Simulation summary

Formula & Space group & Case & Theory & Remark & Result & expt. \\
\hline
GeSi13 & R3 & - & OFR2 & - & theoretical largest spacing between adjacent energy levels near the Fermi level 0.688 eV; theoretical energy gap between occupied and unoccupied states 0.688 eV & - \\
2H-WSe2 & #194 & - & r²SCAN+D3(BJ) & - & theoretical largest spacing between adjacent energy levels near the Fermi level 1.118 eV; theoretical energy gap between occupied and unoccupied states 1.118 eV & band gap 1.2 eV (2H) \\
ordered Mg0.25Cd0.25Zn0.5O & #10 & Cd_{Mg}×, supercell size: 32 atoms & hybrid DFT (HSE06) & - & theoretical largest spacing between adjacent energy levels near the Fermi level 2.116 eV; theoretical energy gap between occupied and unoccupied states 2.116 eV & - \\
BaGaBO3F2 & #176 & - & DD-RSH-CAM & - & theoretical largest spacing between adjacent energy levels near the Fermi level 9.802 eV; theoretical energy gap between occupied and unoccupied states 9.802 eV & - \\
MgCu2SiSe4 & #31 & - & HISS & - & theoretical largest spacing between adjacent energy levels near the Fermi level 2.721 eV; theoretical energy gap between occupied and unoccupied states 2.721 eV & - \\
ordered Mg0.75Hg0.25S & #65 & S_{Hg}×, supercell size: 32 atoms & hybrid DFT (HSE06) & - & theoretical largest spacing between adjacent energy levels near the Fermi level 1.097 eV; theoretical energy gap between occupied and unoccupied states 1.097 eV & - \\
BaCrSeO6 & #5 & - & mBJ & - & theoretical largest spacing between adjacent energy levels near the Fermi level 2.392 eV; theoretical energy gap between occupied and unoccupied states 2.392 eV & - \\
BaGe2As2 & #105 & Te_{As}, substituted fraction x = 1/16 & hybrid DFT (HSE06) & - & theoretical largest spacing between adjacent energy levels near the Fermi level 0.611 eV; theoretical energy gap between occupied and unoccupied states 0.000 eV & - \\
Bi2OS2 & #129 & Te_{S} (4-fold site), dopant: Te, 25% & HSE06+D3 & doubtful & theoretical largest spacing between adjacent energy levels near the Fermi level 0.785 eV; theoretical energy gap between occupied and unoccupied states 0.785 eV & undoped Bi2OS2 (tetragonal layered, CeOBiS2 type, P4/nmm): band gap 0.99 eV (powder, diffuse reflectance) \\
CdGaAsS & #160 & Cl_{S}, substituted fraction x = 1/13 & MVS & - & theoretical largest spacing between adjacent energy levels near the Fermi level 1.874 eV; theoretical energy gap between occupied and unoccupied states 0.000 eV & - \\
Zn2GeSi2O8 & C2/m & Sb substituting for Si, 16.7% Sb & hybrid DFT (HSE06) & - & theoretical largest spacing between adjacent energy levels near the Fermi level 1.985 eV; theoretical energy gap between occupied and unoccupied states 1.272 eV; net μ_spin per cell 1 μ_B; largest atomic spin magnetic moment 0.216 μ_B & - \\
HfO2 & #29 & Pb_{Hf}, dopant: Pb, 12.5% & hybrid DFT (HSE06) & - & theoretical largest spacing between adjacent energy levels near the Fermi level 4.010 eV; theoretical energy gap between occupied and unoccupied states 4.010 eV & undoped HfO2 (monoclinic, P21/c): band gap 5.7 eV \\
CsLiMgS2 & #12 & v_{S}× (5-fold site), supercell size: 30 atoms & hybrid DFT (HSE06) & - & theoretical largest spacing between adjacent energy levels near the Fermi level 2.073 eV; theoretical energy gap between occupied and unoccupied states 2.052 eV & - \\
ordered Sn0.25Ge0.75O2 & #10 & Se_{O} (site 3 of 4), substituted fraction x = 1/32 & r²SCAN+D3(BJ)-ATM & - & theoretical largest spacing between adjacent energy levels near the Fermi level 1.097 eV; theoretical energy gap between occupied and unoccupied states 1.097 eV & - \\
MoO3 & P1 & neutral Mo vacancy (site 1 of 4), 32-atom cell & DD-RSH-CAM & - & theoretical largest spacing between adjacent energy levels near the Fermi level 3.123 eV; theoretical energy gap between occupied and unoccupied states 3.123 eV & undoped MoO3 (Pnma): optical gap 3.05 eV (direct edge, optical spectra) \\
Cd3Zn3Se5Te & #156 & Cl_{Se} (site 2 of 5), substituted fraction x = 1/15 & hybrid DFT (HSE06) & - & theoretical largest spacing between adjacent energy levels near the Fermi level 1.253 eV; theoretical energy gap between occupied and unoccupied states 0.000 eV & - \\
NiC4N2H8O4 & #12 & - & PBE0 & - & theoretical largest spacing between adjacent energy levels near the Fermi level 4.243 eV; theoretical energy gap between occupied and unoccupied states 4.243 eV; largest atomic spin magnetic moment 1.737 μ_B & - \\
In6NP5 & P3m1 & As substituting for N, 1 in 4 & r²SCANh & - & theoretical largest spacing between adjacent energy levels near the Fermi level 0.268 eV; theoretical energy gap between occupied and unoccupied states 0.268 eV & - \\
BeAg2GeSe4 & #82 & S_{Se}, substituted fraction x = 1/16 & GAM & - & theoretical largest spacing between adjacent energy levels near the Fermi level 1.059 eV; theoretical energy gap between occupied and unoccupied states 1.059 eV & - \\
Mg2AgO6I & #146 & Zn_{Ag}, substituted fraction x = 1/4 & hybrid DFT (HSE06) & doubtful & theoretical largest spacing between adjacent energy levels near the Fermi level 1.685 eV & - \\
LaCrF6 & #225 & Cu_{i}×, supercell size: 32 atoms & r²SCAN+rVV10 & doubtful & theoretical largest spacing between adjacent energy levels near the Fermi level 0.988 eV & - \\
MgGaAlO4 & #12 & Sn_{Ga}, substituted fraction x = 1/6 & r²SCAN+D3(BJ)-ATM & doubtful: the moment doesn't fit the electron count, so bands are partly filled on this k-mesh & theoretical largest spacing between adjacent energy levels near the Fermi level 3.393 eV; theoretical energy gap between occupied and unoccupied states 0.000 eV & - \\
RbCrCl3 & #2 & Cl_{i}×, supercell size: 30 atoms & HISS & not the ground state; doubtful & theoretical largest spacing between adjacent energy levels near the Fermi level 2.808 eV; theoretical energy gap between occupied and unoccupied states 2.808 eV & - \\
Rb3AuBr2 & I4/mmm & Ba substituting for Rb (next to 4 Au and 2 Br), 1 in 15 & DFT (LDA) & - & theoretical largest spacing between adjacent energy levels near the Fermi level 2.653 eV; theoretical energy gap between occupied and unoccupied states 0.000 eV & - \\
Ga2AlN3 & #9 & - & hybrid DFT (HSE06) & - & theoretical largest spacing between adjacent energy levels near the Fermi level 3.968 eV; theoretical energy gap between occupied and unoccupied states 3.968 eV & Ga2AlN3 (alloy, P63mc): band gap 4.09 eV (film, photoluminescence peak) \\
Na2UO4 & Pbam & - & hybrid DFT (HSE06) & - & theoretical largest spacing between adjacent energy levels near the Fermi level 3.875 eV; theoretical energy gap between occupied and unoccupied states 3.875 eV & - \\
Sr2ZnAsBi & #36 & v_{Bi}×, supercell size: 30 atoms & optB88-vdW & - & theoretical largest spacing between adjacent energy levels near the Fermi level 0.299 eV; theoretical energy gap between occupied and unoccupied states 0.000 eV & - \\
La3SO3 & #148 & - & DSH & - & theoretical largest spacing between adjacent energy levels near the Fermi level 3.108 eV; theoretical energy gap between occupied and unoccupied states 1.099 eV & - \\
Rb3AuSn4 & #59 & Ag_{Au}, substituted fraction x = 1/4 & hybrid DFT (HSE06) & - & theoretical largest spacing between adjacent energy levels near the Fermi level 0.919 eV; theoretical energy gap between occupied and unoccupied states 0.919 eV & - \\
Zn7S3Te4 & #44 & - & MGGAC & - & theoretical largest spacing between adjacent energy levels near the Fermi level 1.737 eV; theoretical energy gap between occupied and unoccupied states 1.737 eV & - \\
Ba2LaRuO6 & #148 & N_{O}, substituted fraction x = 1/18 & hybrid DFT (HSE06) & not the ground state & theoretical largest spacing between adjacent energy levels near the Fermi level 1.668 eV; theoretical energy gap between occupied and unoccupied states 1.668 eV; net μ_spin per cell 6 μ_B; largest atomic spin magnetic moment 2.203 μ_B & - \\
FrCdCl3 & #221 & In_{Cd}, substituted fraction x = 1/8 & hybrid DFT (HSE06) & - & theoretical largest spacing between adjacent energy levels near the Fermi level 2.463 eV; theoretical energy gap between occupied and unoccupied states 0.000 eV & - \\